Simulation summary

Na6PO5Br (F-43m) / GGA-PBEsol / calculated minimum direct band gap: 2.510 eV
BaNb3O8 (C2/m) / GGA-PBEsol / formation energy: -2.75 eV per atom
K5AgO2Se (P4/mmm) / GGA-PBEsol / wavenumber of the lowest-lying optical phonon at the Brillouin zone centre (negative if imaginary): 59.53 1/cm / average high-frequency dielectric constant: 3.286 / static refractive index n(0) averaged over directions: 1.813
CoPd4Ni2Cu (P4mm) / PET-OMat-S (machine-learned potential) / incompressibility: 164 GPa
TiSe (Pnma), (001) in-plane biaxial strain of -2.4% / GAM / average volume per atom: 17.3 Å^3/atom; vs measured: unstrained TiSe (Pnma): volume 17.56 Å³/atom (diffraction)
CuNbO3 (C2/m), +1.5% strain along [001], no Poisson relaxation / r²SCAN / strain energy: 1.567 meV atom⁻¹ / uniaxial tensile stress (negative in compression): 2.914 GPa
HfTaV2C4 (C2/m), +1.5% uniaxial strain along [100] / r²SCAN / lattice parameter along the a axis: 10.32 angstrom / lattice parameter b: 3.079 angstrom / cell length c: 5.347 angstrom / calculated density: 10.12 g/cm3 / mean distance to the closest neighbouring atom: 2.142 angstrom / smallest first-neighbour distance of hafnium: 2.247 angstrom
ZrTi2Pt3Si3 (P3m1), +1% biaxial strain in the (0001) plane / GGA-PBEsol / average volume per atom: 17.5 Å^3/atom
Cd2Sn2SeS3 (I4/mmm) / PET-MAD-S 1.6 (machine-learned potential) / elastic stiffness c44: 21.15 GPa / Poisson's ratio νH in the Hill approximation: 0.300 / speed of sound (longitudinal, polycrystalline): 4.100 km s⁻¹ / polycrystalline transverse sound velocity: 2.190 km s⁻¹ / θD from the mean sound velocity: 255.9 K
Si2H4O2SSe (Pc), external pressure of 2 GPa / HSE06+D3 / calculated minimum direct band gap: 4.596 eV / directionally averaged hole effective mass (harmonic mean): 2.302 mₑ
Mg2AlSbN4 (Pmn2_1), -0.75% axial strain in the [001] direction / r²SCAN / average volume per atom: 12.5 Å^3/atom
GaBr2 (C2/m) / r2SCAN+rVV10 / calculated density: 4.049 g/cm3 / mean distance to the closest neighbouring atom: 2.367 angstrom / lattice parameter along the a axis: 9.759 angstrom / lattice parameter b: 7.533 angstrom / cell length c: 5.240 angstrom / conventional unit cell angle β: 102.2 deg; vs measured: GaBr2 (phase not stated): density 3.471 g/cm³